At the DFT (PBEsol) level, BaCa2SeO6 in R-3 (-2% biaxial strain in the (0001) plane) (remark: without LO-TO splitting) shows a top zone-centre optical mode of 700 cm-1.

According to DFT (r2SCAN), MgGdCu2 in Fm-3m (remark: without LO-TO splitting) has a top zone-centre optical mode of 224 cm-1.

At the DFT (PBEsol) level, FeNi₂Te₄ in C2/m (under 7.5 GPa) (remark: without LO-TO splitting) shows a top zone-centre optical mode of 246 cm-1.

At the SOGGA11 level, Ca₄BiTe₂Br in I4/mmm (under 2 GPa) (remark: without LO-TO splitting) shows a top zone-centre optical mode of 193 cm-1.

According to PET-OMAD-S (machine-learned potential), BeGeAs₂ in I-42d (remark: without LO-TO splitting) has a top zone-centre optical mode of 551 cm-1.

According to DFT (PBEsol), ordered Sc₀.₆In₀.₄N in Immm (remark: without LO-TO splitting) has a top zone-centre optical mode of 603 cm-1.

At the PET-MAD-S 1.6 (machine-learned potential) level, HfZrNbN₃ in P-6m2 (remark: without LO-TO splitting) shows a top zone-centre optical mode of 664 cm-1.

According to hybrid DFT (HSE06), Cr4N in Cmmm (at 7.5 GPa) (remark: without LO-TO splitting) has a top zone-centre optical mode of 643 cm-1.

At the DFT (PBEsol) level, paramontroseite VO₂ (applied [001]–[100] shear of +1.8%) (remark: without LO-TO splitting) shows a top zone-centre optical mode of 647 cm-1. Measurements on unstrained VO2 (low-temperature phase, P21/c) find a highest zone-centre phonon of 710 cm⁻¹ (infrared-active, E perpendicular to a_m, infrared spectroscopy).

At the DFT (PBEsol) level, Sc₆As₂PSe₃ in C2/m (-1.2% strain applied along the [100] axis) (remark: without LO-TO splitting) shows a top zone-centre optical mode of 327 cm-1.

At the hybrid DFT (HSE06) level, PbSnTe₂ in R3m (+2.4% uniaxial deformation along [1-100], cell otherwise fixed) (remark: without LO-TO splitting) shows a top zone-centre optical mode of 136 cm-1. As measured, unstrained Pb0.5Sn0.5Te (alloy, cubic rocksalt, Fm-3m) has a highest zone-centre phonon of 29.04 cm⁻¹ (5 K, inelastic neutron scattering).

At the DFT (PBEsol) level, SrHg₃Ga in I4mm (remark: without LO-TO splitting) shows a top zone-centre optical mode of 181 cm-1.

According to PET-OMat-S (machine-learned potential), Ag2SnSTe2 in Cmc21 (remark: without LO-TO splitting) has a top zone-centre optical mode of 263 cm-1.

According to DFT (r2SCAN), Sr2Fe2OS2Cl2 in I4/mmm (+2% uniaxial strain along [001]) (remark: without LO-TO splitting) has a top zone-centre optical mode of 360 cm-1.

According to rigid-ion Morse (force field), perovskite GdScO₃ (+3% uniaxial deformation along [100], cell otherwise fixed) (remark: without LO-TO splitting) has a top zone-centre optical mode of 691 cm-1. Experiment gives unstrained GdScO3 (Pnma) a highest zone-centre phonon of 669 cm⁻¹ (single crystal, polarized Raman scattering at room temperature).

At the GFN1-xTB (tight binding) level, In₄AlGaN₆ in Pm (-1% strain applied along the [100] axis) (remark: without LO-TO splitting) shows a top zone-centre optical mode of 485 cm-1.

At the PET-OMat-S (machine-learned potential) level, orthorhombic CsPbBr₃ (remark: without LO-TO splitting) shows a top zone-centre optical mode of 139 cm-1.

According to HSEsol, alpha-VIr in Cmmm (-0.5% uniaxial strain along [100]) (remark: without LO-TO splitting) has a top zone-centre optical mode of 404 cm-1.

At the DFT (PBEsol) level, Al3As2Sb in I-4m2 (remark: without LO-TO splitting) shows a top zone-centre optical mode of 366 cm-1.

At the hybrid DFT (HSE06) level, FrK₂F₃ in P-3m1 (+2.4% strain applied along the [0001] axis) (remark: without LO-TO splitting) shows a top zone-centre optical mode of 264 cm-1.

According to PET-OMAD-S (machine-learned potential), CuCdGaS₃ in Cm (remark: without LO-TO splitting) has a top zone-centre optical mode of 363 cm-1.

At the DFT (PBEsol) level, CdSiP₂ in I-42d (+1.2% strain applied along the [110] axis) (remark: without LO-TO splitting) shows a top zone-centre optical mode of 473 cm-1.

At the DFT (r2SCAN) level, InAl₂P₃ in I-4m2 (+1% strain applied along the [001] axis) (remark: without LO-TO splitting) shows a top zone-centre optical mode of 440 cm-1.

At the hybrid DFT (HSE06) level, BaPt₂Zn₄ in I4/mmm (remark: without LO-TO splitting) shows a top zone-centre optical mode of 208 cm-1.